{"compound": "TiSiC2", "space_group": "P3m1", "method": "AM05", "remark": "doubtful: it includes the strain energy of another functional's geometry", "formation energy per atom [eV atom⁻¹]": -0.10}
{"compound": "MnFePtNi", "space_group": "Pmmm", "system": "+0.5% biaxial strain parallel to (001)", "method": "PET-OMat-S (machine-learned potential)", "volume [Å3/atom]": 13.0}
{"compound": "Zn3InGaO6", "space_group": "R3m", "system": "+3.6% biaxial strain parallel to (0001)", "method": "PBE", "m_e* [m₀]": 0.18, "measured": "unstrained Zn3InGaO6 (R-3m): electron mass 0.2 m_e (Seebeck coefficient against carrier density)"}
{"compound": "Zn5SSe4", "space_group": "R3m", "method": "PBEsol", "ρ_calc [g/cm3]": 5.150, "mean NN distance [Å]": 2.402, "lattice constant a [Å]": 3.948, "length of lattice vector c [Å]": 48.37, "average Zn-site bond length (4 nearest neighbors) [Å]": 2.418}